First-principles data

| compound | space group | method | result | experiment |
|---|---|---|---|---|
| Ba$_3$IrN$_3$ | No. 176 | DFT-PBE | average volume per atom 23.0 Å3/atom | - |
| Hf$_5$Sn$_2$Se$_{12}$ | No. 12 | hybrid DFT (HSE06) | calculated band gap E$_g$ 1.43 eV | - |
| KYSn | No. 62 | DFT (r2SCAN) | average volume per atom 35.5 Å3/atom | - |
| CsMo$_3$Te$_3$ | No. 176 | hybrid DFT (HSE06) | calculated band gap E$_g$ 0.00 eV | - |
| Rb$_2$CuTaS$_4$ | No. 22 | r2SCAN+rVV10 | formation energy -1.27 eV atom⁻¹ | - |
| InSiI$_5$ | No. 15 | r2SCAN+rVV10 | calculated E$_g$^dir 1.28 eV | - |
| NaAlSi$_3$O$_8$ | No. 1 | DFT (r2SCAN) | formation energy -2.98 eV atom⁻¹ | NaAlSi3O8 (low albite, P-1): formation enthalpy = -3935.1 kJ/mol (298 K, from the elements, adjusted for consistency with phase equilibria) |
| WCoP | Pnma | DFT (r2SCAN) | calculated density 12.68 g/cc; energy relative to the most stable decomposition products 7 meV/atom; atomisation energy per atom 5.73 eV atom⁻¹; DOS at the Fermi level 0.37 per eV per atom | - |
| LiCdF$_3$ | No. 161 | DFT (r2SCAN) | magnetic moment 0.00 μB per atom | - |
| BaCuAs | No. 194 | DFT (r2SCAN) | calculated density 6.08 g/cc; energy relative to the most stable decomposition products -38 meV/atom; atomisation energy per atom 3.84 eV atom⁻¹; DOS at the Fermi level 0.06 per eV per atom | - |
| Hf2Ta3C3F | P-3m1 | r2SCAN+rVV10 | calculated density 13.30 g/cc; energy relative to the most stable decomposition products 58 meV/atom; atomisation energy per atom 8.19 eV atom⁻¹; DOS at the Fermi level 0.32 per eV per atom | - |
| Fe3O5 | C2/m | DFT (r2SCAN) | average volume per atom 11.2 Å3/atom | - |
| KNa(NO$_3$)$_2$ | No. 148 | Slack's formula on r2SCAN's elastic constants | lattice thermal conductivity estimated with the Slack equation at room temperature 0.4 W/m·K | - |
| (H3O)2MnF6 | P321 | r2SCAN+rVV10 | average volume per atom 8.5 Å3/atom | - |
| PrCoO$_3$ | No. 167 | r2SCAN+U | average volume per atom 11.0 Å3/atom | PrCoO3 (Pm-3m): volume = 10.80 Å³/atom (diffraction) |
| Co$_2$Be$_7$Si$_2$ | No. 6 | DFT (r2SCAN) | calculated band gap E$_g$ 0.00 eV | - |